Calculated properties

* BaW2O7 (barium tungsten oxide) (space group P2_1/c): DFT (r2SCAN) calculated band gap 3.26 eV
* CaFeScO4 (calcium iron scandium oxide) (space group Pnma): r2SCAN+U net magnetization 0.00 μB/atom
* Cu2As (copper arsenide) (space group P6_3/mmc): r2SCAN+rVV10 mass per unit volume 7.33 g/cm3, cohesive energy E_c 3.77 eV per atom, DOS at E_F 0.325 per eV per atom
* ZrTi2Rh (space group Cmcm): DFT (PBEsol) V/N 17.4 Å^3/atom
* rock-salt CaTe (space group Fm-3m): r2SCAN+rVV10 K_0 42 GPa; vs experiment: bulk modulus = 42 GPa (NaCl type, mean cation polyhedral modulus, equals crystal's by symmetry)
* Be2AlO2N (space group Cmc2_1): DFT (r2SCAN) mass per unit volume 3.15 g/cm3, ΔE vs. competing phases 99 meV atom⁻¹, cohesive energy E_c 6.04 eV per atom
* orthorhombic RbFeO2: r2SCAN+U K_0 58 GPa
* ordered Mg0.25Zn0.75S (space group C2): DFT (r2SCAN) shear modulus of elasticity 39 GPa, modulus of elasticity 101 GPa
* Y2Cr2S5 (yttrium chromium sulfide) (space group P2_1/c): r2SCAN+rVV10 net magnetization 0.00 μB/atom
* Mn2CrSbS6 (space group Cc): r2SCAN+rVV10 (remark: the magnetic order is undecided) net magnetization 0.63 μB/atom
* Ba3RhAs3 (space group C2/m): DFT (r2SCAN) E_f -1.13 eV per atom
* Ti4CO2 (space group Pnma): r2SCAN+rVV10 mass per unit volume 5.16 g/cm3, ΔE vs. competing phases 52 meV atom⁻¹, cohesive energy E_c 6.70 eV per atom, DOS at E_F 0.38 per eV per atom
* K4Ag18Te11 (potassium silver telluride) (space group Fm-3m): r2SCAN+rVV10 V/N 24.7 Å^3/atom
* Fe2GaC (iron gallium carbide) (space group P6_3/mmc): DFT (r2SCAN) E_f 0.11 eV per atom
* Ni4RhTaO8 (nickel rhodium tantalum oxide) (space group Immm): r2SCAN+U net magnetization 0.00 μB/atom
* Sr5CoP4 (strontium cobalt phosphide) (space group P-4m2): DFT (r2SCAN) E_f -0.97 eV per atom
* PtRh2Se5 (platinum rhodium selenide) (space group P-1): r2SCAN+rVV10 mass per unit volume 8.62 g/cm3, ΔE vs. competing phases 32 meV atom⁻¹, cohesive energy E_c 4.37 eV per atom, DOS at E_F 0.14 per eV per atom
* PbIn2Te4 (space group P4/nbm): hybrid DFT (HSE06) calculated smallest direct band-gap energy E_g,dir 1.17 eV
* Pr-Nd compound PrNd3 (space group I4/mmm): DFT (r2SCAN) K_0 33 GPa
* defect chalcopyrite ZnAl2Se4: DFT (r2SCAN) V/N 24.2 Å^3/atom; vs experiment: volume = 23.58 Å³/atom (diffraction)
* NdRu2O5 (neodymium ruthenium oxide) (space group P2/c): DFT (r2SCAN) (remark: 4f moments left out) maximum atomic magnetic moment μ_max 1.37 μB, J_s 0.00 T, absolute DOS spin polarization at E_F 0.00 %, energy by which FM order is favored over the best competing order -217 meV per magnetic atom
* CaVO3F (space group P4/nmm): DFT (r2SCAN) mass per unit volume 3.56 g/cm3, ΔE vs. competing phases 187 meV atom⁻¹, cohesive energy E_c 5.68 eV per atom, DOS at E_F 0.04 per eV per atom
* Cu3FeRh4O9 (copper iron rhodium oxide) (space group P-6m2): r2SCAN+U energy lowering from the trial's own spin structure to the most stable one found, whether collinear or non-collinear 25.0 meV per magnetic atom, noncollinear stabilization energy with the crystal structure held fixed 25.2 meV per magnetic atom, ∠(S_i, S_j) for the closest spins that are neither parallel nor antiparallel 120 deg, noncollinear stabilization energy relative to the most stable collinear configuration 21.5 meV per magnetic atom, energy lowering from the most stable planar or collinear to a non-coplanar spin structure 0.0 meV per magnetic atom, magnetisation with non-collinear order allowed 0.00 T
* Y-V-Pd compound Y3VPd12 (space group Im-3m): DFT (r2SCAN) net magnetization 0.00 μB/atom
* PtGa (space group P213), (210) surface: DFT (r2SCAN) specific surface energy 1.30 J/m2
* BaPt2O5 (space group P-3m1): DFT (r2SCAN) mass per unit volume 8.91 g/cm3, ΔE vs. competing phases 57 meV atom⁻¹, cohesive energy E_c 4.71 eV per atom
* Sc2Ge (scandium germanide) (space group Pmma): DFT (r2SCAN) E_f -0.78 eV per atom
* ZnInAlAs2Te (space group Cm): hybrid DFT (HSE06) calculated smallest direct band-gap energy E_g,dir 1.69 eV
* Sn3MoO6 (space group Pc): r2SCAN+rVV10 net magnetization 0.00 μB/atom
* SiB5C (space group C2/m), (10-1) slab: DFT (r2SCAN) specific surface energy 2.75 J/m2
* MgAlPO (space group Pnma): PET-MAD, harmonic, on a structure that the potential relaxed and DFT didn't minimum optical mode frequency at Γ from a machine-learning force field (MLFF, imaginary modes negative) 86 1/cm, maximum phonon frequency at Γ from a machine-learned interatomic potential (no NAC) 813 1/cm, lowest cell-doubling zone-boundary phonon frequency (MLIP, imaginary modes shown as negative) 50 1/cm, largest imaginary phonon frequency from a machine-learning potential (given as negative, 0 if none) 0 1/cm, MLIP maximum phonon frequency 813 1/cm, average phonon frequency from a machine-learning interatomic potential 330 1/cm
* Zr2MoN3 (space group Cmcm): DFT (r2SCAN) shear modulus of elasticity 171 GPa, modulus of elasticity 429 GPa